Simulation summary

compound & space group & case & measured & method & remark & result \\
\hline
Ti$_3$N & Cmmm & - & - & optPBE-vdW & - & volume 13.9 Å³ per atom \\
In2Ga2AsSb3 & Pm & - & - & PET-OMat-S (machine-learned potential) & - & Debye temperature from elastic constants 216.2 K \\
Nb2MoW & Ama2 & - & - & GGA-PBEsol & - & bulk modulus B$_0$ 233 GPa \\
MoAs2 & C2/m & +4.5% uniaxial strain along [001] & - & r²SCAN & - & mean density of states in a window of roughly ±0.2 eV centred on E$_F$ 0.254 states/eV per atom; total energy per atom referenced to zero strain 22.48 meV atom⁻¹; axial stress under uniaxial loading (tensile positive) 9.639 GPa \\
ordered BaGe$_{1.5}$Si$_{0.5}$ & P-6m2 & - & - & GGA-PBEsol & - & formation energy -0.49 eV/atom \\
calcium pyroniobate & Cmc2$_1$ & - & Ca2Nb2O7 (P21): formation enthalpy -3.153 eV/atom (298.15 K) & HSE & - & formation energy -3.01 eV/atom \\
ordered Ge$_{0.5}$Sn$_{0.5}$S & Amm2 & - & - & rVV10 & without LO-TO splitting & highest optical phonon frequency at Γ 278 1/cm \\
beta-SrGeP$_2$O$_8$ & - & uniaxially strained by +1% along [010] & - & HSE & - & computed minimum direct band gap 6.570 eV \\
SnGa$_2$MgN$_4$ & I-42m & - & - & PET-OMAD-S (machine-learned potential) & without LO-TO splitting & highest optical phonon frequency at Γ 641 1/cm \\
ZnIn2HfO6 & R3 & - & - & HSE & - & computed VBM–CBM gap 3.79 eV \\
SnAlLa & P-6m2 & - & - & SCAN & doubtful & average band velocity magnitude at E$_F$ 3.566 10⁵ m/s \\
Lu$_4$Ba$_3$O$_9$ & R32 & - & Lu4Ba3O9 (R3): band gap 5.64 eV (powder, diffuse reflectance) & AM05 & - & computed minimum direct band gap 3.168 eV \\
platinous sulfide & P4$_2$/mmc & -2.4% equibiaxial strain in (110) & PtS (tetragonal, B17, P42/mmc): band gap 0.64 eV (polycrystal, thermal gap, p-type) & LDA & - & computed minimum direct band gap 0.523 eV \\
Ga$_2$InSc$_3$N$_6$ & P3m1 & - & - & r2SCAN+SOC & - & conduction-band effective mass 0.38 m0 \\
BeCaAsH & P3m1 & - & - & GGA-PBEsol & - & volume 14.1 Å³ per atom \\
silicon(IV) chloride & I-42m & - & - & r2SCAN+D3(BJ) & - & formation energy -1.49 eV/atom \\